First-principles data

Crystal; Symmetry; Case; Method; Remark; Result; experiment
tetragonal LaCo₂B₂; I4/mmm; +1.5% uniaxial strain along [001]; LAK; -; theoretical electronic band gap 0.00 eV; unstrained LaCo2B2 (I4/mmm): band gap 0 eV (metallic, no gap)
Co2AgNi5; P2; -; DFT (PBEsol); -; "mean density of states in a window of roughly ±0.2 eV centred on EF 1.266 states/eV per atom; degree of spin polarisation around EF -73.15 %; maximum spin magnetic moment on a single atom 1.713 μB"; -
orthorhombic indium orthotantalate (InTaO₄); Cmc2₁; -; HSE06 hybrid DFT; -; theoretical electronic band gap 3.88 eV; -
SrHfSe3; I4/mcm; -; MS0; -; average electron effective mass 0.33 m_e; -
In2TeSe; P3m1; -; r²SCAN+D3(BJ); -; average electron effective mass 0.10 m_e; -
rhombohedral Mn₃GaVSe₈; R3m; +1% biaxial strain in the (0001) plane; DFT (PBEsol); doubtful; net magnetization 0.49 μB/atom; -
tetragonal Sr₂Cu₂ZnO₂Se₂; I4/mmm; -; r2SCAN meta-GGA; -; theoretical minimum direct band gap 1.141 eV; band gap 2.2 eV
hexagonal La₂ScFeO₆; P-6m2; -; HSEsol; -; maximum spin magnetic moment on a single atom 4.156 μB; -
orthorhombic Ag₂BiSbS₂Cl₄; Amm2; -; rev-vdW-DF2; -; theoretical electronic band gap 0.91 eV; -
tetragonal CeCu₂Si₂; I4/mmm; -; r2SCAN meta-GGA; doubtful: the cells may be in different spin or electronic states, so their differences needn't come from the stated change; mean density of states in a window of roughly ±0.2 eV centred on EF 1.041 states/eV per atom; -
ZrRu2N; P4/nmm; -; DFT (PBEsol); -; "mean density of states in a window of roughly ±0.2 eV centred on EF 0.972 states/eV per atom; degree of spin polarisation around EF 20.39 %; maximum spin magnetic moment on a single atom 0.269 μB"; -
rhombohedral Ti₂CoPtSi₂; R3m; on the lattice of Ti2CoNiSi2; OFR2; -; theoretical electronic band gap 0.00 eV; -